Simulation summary

BSeCl [Amm2] (+2% uniaxial strain along [010]) was studied in HISS, where its computed band gap equals 3.4 eV. Within DFT (PBEsol), CaNi3ZnAl [P2/m] is found to have a bulk resistivity at room temperature of 14 μΩ cm. In2AlP2Sb [P3m1] (on the lattice of In2GaP2Sb) was studied in PBEsol+D3(BJ), where its computed band gap equals 0.0 eV. Within DFT (r2SCAN), Sc2AgSn [Fm-3m] is found to have an E_form of -0.5 eV/atom. LiBaAs [P4/nmm] was studied in SevenNet-l3i5 (machine-learned potential) (remark: without LO-TO splitting), where its ω_max(Γ) equals 273 cm^-1. Within DFT (PBEsol), LiBa2AgBr6 [R3] is found to have an arithmetic mean of the Voigt and Reuss shear moduli of 5.09 GPa, an aggregate Young's modulus Y (VRH) of 13.90 GPa, an elastic constant C11 of 33.56 GPa, an elastic constant C12 of 23.45 GPa and an elastic constant C13 of 14.42 GPa. TaV [P4/mmm] (3 + 3 superlattice) was studied in vdW-DF3-opt2, where its volume per atom equals 16 Å3/atom. Within HSE06+D3, tetragonal CHN [I4mm] (at 4.5 GPa) is found to have a computed min. direct gap of 7.575 eV. LiYRhSb [F-43m] was studied in TM, where its computed min. direct gap equals 1.161 eV. Mg6GeO8 [Fm-3m] was studied in DFT (r2SCAN), where its orientationally averaged electronic relative permittivity εr,∞ equals 2.995, its directionally averaged long-wavelength refractive index equals 1.731 and its optical birefringence (extraordinary minus ordinary) equals 0.000. Hg5S3SeTe [R3m] (on the lattice of Cd5S3SeTe) was studied in MACE-MPA-0 (machine-learned potential) (remark: without LO-TO splitting), where its ω_max(Γ) equals 257 cm^-1. Within hybrid DFT (HSE06), RbIF [I4/mmm] is found to have a volume per atom of 31 Å3/atom. V2Ni4Al3Ga3 [I4/mmm] was studied in BEEF-vdW, where its DOS within ~0.4 eV of EF equals 0.542 states/eV per atom. Within DFT (PBEsol), Rb3SeO4H [P-43m] is found to have a bulk modulus of 23 GPa. CaZn4O5 [I4/mmm] was studied in hybrid DFT (HSE06), where its volume per atom equals 11 Å3/atom. Within hybrid DFT (HSE06), SrCaYAgSe4 [P2/m] (-0.8% biaxial strain in the (001) plane) is found to have a computed min. direct gap of 2.199 eV. CsNO3 [R32] was studied in r²SCAN0, where its computed min. direct gap equals 6.454 eV. Zn5AuCu2 [I4/mmm] was studied in MACE-MPA-0 (machine-learned potential), where its volume per atom equals 14 Å3/atom. MgSnAs2 [Pna21] was studied in r²SCAN+D3(BJ), where its computed band gap equals 1.1 eV. Within HISS, Cd4TaNbN6 [C2] (remark: doubtful) is found to have a hole effective mass mh* harmonically averaged over directions of 1.259 m_0. WC-type ZrS [P-6m2] (+1% biaxial strain in the (10-10) plane) was studied in DFT (PBEsol) (remark: without LO-TO splitting), where its ω_max(Γ) equals 324 cm^-1. SrB2Se4 [Cccm] was studied in PET-OMAD-S+D3(BJ) (machine-learned potential), where its arithmetic mean of the Voigt and Reuss shear moduli equals 26.03 GPa, its aggregate Young's modulus Y (VRH) equals 64.61 GPa, its ν (Hill average) equals 0.241, its isotropic aggregate VP equals 3.963 km/s, its transverse sound velocity vt of the polycrystalline aggregate equals 2.316 km/s and its ΘD (elastic) equals 278.1 K. BaNi2Si2 [C2/m] was studied in DFT (r2SCAN), where its bulk resistivity at room temperature equals 27 μΩ cm. Within DFT (r2SCAN), Sc3CoAl4 [Im-3m] is found to have an E_form of -0.3 eV/atom. ferroelectric orthorhombic HfO2 (-1% biaxial strain in the (001) plane) was studied in DFT (r2SCAN) (remark: without LO-TO splitting), where its ω_max(Γ) equals 756 cm^-1. Experimentally, unstrained HfO2 (monoclinic, P21/c) has a highest zone-centre phonon of 774 cm⁻¹ (highest Raman-active mode, Raman spectroscopy). K2ScInO4 [P2/m] was studied in hybrid DFT (HSE06), where its computed band gap equals 4.5 eV. MgIn2Se2Te2 [C2] was studied in DFT (r2SCAN), where its E_form equals -0.8 eV/atom. Within DFT (PBEsol), CuCd2GaTe4 [I-4] is found to have a computed band gap of 0.3 eV. TiPtSi [P63mc] was studied in AM05, where its E_form equals -1.0 eV/atom. Within DFT (PBEsol), Ca2Cl3F [Pmn21] is found to have a volume per atom of 21 Å3/atom. FeRh3Al2 [P4/mmm] (+3% uniaxial strain along [100], other dimensions held) was studied in SevenNet-l3i5 (machine-learned potential), where its strain energy equals 7.093 meV/atom and its σ_uniaxial (tensile > 0) equals 5.507 GPa. Ga2TeSe [P-6m2] (+2.4% uniaxial strain along [11-20], other dimensions held) was studied in DD-r²SCANH+SOC, where its computed min. direct gap equals 0.908 eV. In the lab, GaTe0.5Se0.5 (alloy, monoclinic, C2/m) shows a band gap of 1.8 eV (nanostructure, photoluminescence).